Computed values

r2SCAN run on CaCu5-type Cu5Sr in P6/mmm finished: average volume per atom = 16 Å3/atom [measured: volume 16.21 Å³/atom (diffraction)]